Simulation summary

Within PET-OMat-S (machine-learned potential), WP2 [C2/m] (-2.25% uniaxial strain along [100]) is found to have a volume of 14.7 Å³ per atom. In the lab, unstrained WP2 (C2/m) shows a volume of 14.60 Å³/atom (diffraction).

Al₃PAs₂ [I4̄m2] (-1.5% uniaxial strain along [100]) was studied in HSE06@PBE, where its calculated band gap equals 2.02 eV.

NbZrSi₂ [Pmmm] (at 10 GPa) was studied in PBE (remark: without LO-TO splitting), where its highest zone-center phonon equals 412 cm⁻¹.

CoPdCu [P-3m1] (+1.5% biaxial strain in the (0001) plane) was studied in LAK, where its density of states within about 0.2 eV of the Fermi level equals 0.673 states/eV per atom, its spin polarisation near the Fermi level equals -59.27 % and its largest spin moment on one atom equals 2.114 μB.

Hf₄Zn₃SnO₁₂ [Im3̄] was studied in PBEsol, where its volume equals 11.8 Å³ per atom.

rock-salt SiC [Fm-3m] was studied in r²SCAN, where its density of states within about 0.2 eV of the Fermi level equals 0.130 states/eV per atom.

Within PBEsol, In₄N₂PSb [Cm] (-1% biaxial strain in the (001) plane) is found to have a calculated band gap of 0.00 eV.

titanium orthosilicate (TiSiO₄) [P6̄m2] was studied in LDA, where its lattice constant a equals 5.552 Å, its lattice constant c equals 9.015 Å, its density equals 1.931 g/cm³, its mean distance to the nearest neighbour equals 1.652 Å, its shortest distance from Ti to its first shell of neighbours equals 1.783 Å and its longest distance from Ti to its first shell of neighbours equals 1.787 Å.

Within PBEsol, Sr₅Si₃ [I4/mcm] is found to have a density of 3.491 g/cm³, a mean distance to the nearest neighbour of 3.056 Å, a lattice constant a of 7.969 Å, a lattice constant c of 15.65 Å and a mean distance from the Sr site to its first shell of neighbours of 3.490 Å. Experimentally, it has a = 8.089, c = 15.733 Å (298 K, diffraction).

Within LDA, Ti2Mo2SeTe7 [P3m1] (-1.6% biaxial strain in the (0001) plane) is found to have a density of states within about 0.4 eV of the Fermi level of 0.521 states/eV per atom, an energy relative to the unstrained cell of 5.245 meV/atom and a mean in-plane stress, positive in tension of -1.977 GPa.

Within PBEsol, Ni₂PdPtGe₄ [Pm] (-2.25% uniaxial strain along [010]) is found to have a longest distance from Pt to its first shell of neighbours of 2.930 Å and a mean transverse strain of 0.892 %.

ScP2S4I [P4/mmm] (at 3 GPa) was studied in r²SCAN, where its lattice constant a equals 4.402 Å, its lattice constant c equals 9.609 Å, its density equals 3.229 g/cm³, its mean distance to the nearest neighbour equals 2.378 Å, its shortest distance from S to its first shell of neighbours equals 2.283 Å and its longest distance from S to its first shell of neighbours equals 2.283 Å.